Calculated properties

| compound | space group | system | functional | remark | result | measured |
|---|---|---|---|---|---|---|
| Y4MgZnS8 | F-43m, cubic | uniaxial strain ∥ [111]: +1.5%, transverse dimensions constant | DFT (PBEsol) | - | total energy per atom referenced to zero strain 1.698 meV per atom; σ (uniaxial, tension positive) 1.624 GPa | - |
| Hg2Zn2SeTe3 | Pm, monoclinic | under biaxial strain of +1% in the (001) plane | PET-OMAD-S (machine-learned potential) | - | total energy per atom referenced to zero strain 1.494 meV per atom; direction-averaged in-plane stress σ_ip (positive for tension) 0.801 GPa | - |
| VReS4 | - | 2D form, constrained to the MoReS4 lattice | DFT (PBE) | - | valence band maximum below the vacuum level 5.58 eV | - |
| La2ZrN2S2 | P-6m2, hexagonal | - | DFT (PBE) | - | atomic volume 20.7 Å³/atom | - |
| Zn2GaIn3O8 | Cm, monoclinic | - | DFT-LDA | doubtful | reciprocal of the direction-averaged inverse hole effective mass 0.817 m_e | - |
| La2Au2GeIn | P3m1, trigonal | +1% uniaxial deformation along [1-100] | DFT (PBE) | - | atomic volume 25.5 Å³/atom | - |
| MgO | Fm-3m | - | rSCAN | - | atomic volume 9.3 Å³/atom | volume 9.44 Å³/atom (diffraction) |
| ordered Zr0.5Ti0.5O2 | C2/m, monoclinic | +1.5% biaxial strain parallel to (010), zero out-of-plane strain | DFT-LDA | - | calculated lowest direct band-gap energy E_dir 3.320 eV | unstrained Zr0.5Ti0.5O2 (alloy, Pbcn): band gap 3.65 eV (diffuse reflectance at room temperature) |
| AgIn | P-6m2, hexagonal | - | DFT (PBEsol) | without LO-TO splitting | highest-frequency Γ mode without LO–TO splitting 157 cm-1 | - |
| α-quartz GeO2 | - | - | AM05 | doubtful: it includes the strain energy of another functional's geometry | E_f -1.60 eV per atom | formation enthalpy -550 kJ/mol (298 K, thermochemical tables) |
| BaSr2Nb3O9 | P4/mmm, tetragonal | under biaxial strain of +0.8% in the (110) plane | r2SCAN meta-GGA | - | direction-averaged in-plane stress σ_ip (positive for tension) 2.490 GPa | - |
| ordered W0.5Mo0.5O2 | P-6m2, hexagonal | under biaxial strain of -1% in the (0001) plane | PBE+D3(BJ) | without LO-TO splitting | highest-frequency Γ mode without LO–TO splitting 734 cm-1 | - |
| ordered Zr0.5Hf0.5O2 | P-4m2, tetragonal | - | GW (G0W0 from PBEsol) | - | calculated lowest direct band-gap energy E_dir 6.142 eV | - |
| Ta2CN | Pmmm | Pmmm order | DFT (PBE) | - | cell length a 3.137 Å; length of lattice vector b 6.319 Å; unit-cell edge length c 8.921 Å; D_calc 14.57 g cm⁻³; mean nearest-neighbour distance 2.201 Å | - |
| AgCuCoSn | F-43m | at 7.5 GPa | WC | doubtful | magnetic moment per atom 0.04 μB/atom | - |
| rock-salt ZrC | Fm-3m | - | r2SCAN meta-GGA | - | atomic volume 13.1 Å³/atom | volume 12.98 Å³/atom (298 K, diffraction) |
| Cd8SSe4Te3 | P3m1 | -1% biaxial strain in the (0001) plane | Stillinger-Weber (force field) | - | total energy per atom referenced to zero strain 1.756 meV per atom; direction-averaged in-plane stress σ_ip (positive for tension) -0.962 GPa | - |
| TiSi | Cmmm | at 7.5 GPa | r2SCAN meta-GGA | - | mean density of states in a window of roughly ±0.2 eV centred on E_F 0.480 states/eV per atom | - |
| ZnSiO3 | Ibam, orthorhombic | +0.5% uniaxial deformation along [010] | SevenNet-0 (machine-learned potential) | doubtful | total energy per atom referenced to zero strain 0.043 meV per atom; σ (uniaxial, tension positive) 0.174 GPa | - |
| MgCuPBr | P4/mmm, tetragonal | - | DFT (PBE) | - | atomic volume 18.9 Å³/atom | - |
| Ba4Hf3ZrO10S2 | P4mm, tetragonal | +2% biaxial strain parallel to (001), zero out-of-plane strain | DFT (PBE) | - | mean nearest-neighbour distance 2.336 Å; minimum first-shell coordination distance d_min of Ba 2.947 Å; maximum first-shell bond length around barium 3.052 Å | - |
| Pb3Si5 | Amm2, orthorhombic | strained +3.6% in shear between [001] and [010] | DFT (PBEsol) | - | mean density of states in a window of roughly ±0.2 eV centred on E_F 0.269 states/eV per atom; total energy per atom referenced to zero strain 1.884 meV per atom; stress in shear 0.694 GPa | - |
| CuZn2I6 | - | 2D form, constrained to the CuNi2I6 lattice | r2SCAN meta-GGA | doubtful | magnetic moment per atom 0.10 μB/atom | - |
| 9R-BaGeO3 | - | - | DFT-LDA | - | calculated lowest direct band-gap energy E_dir 2.035 eV | - |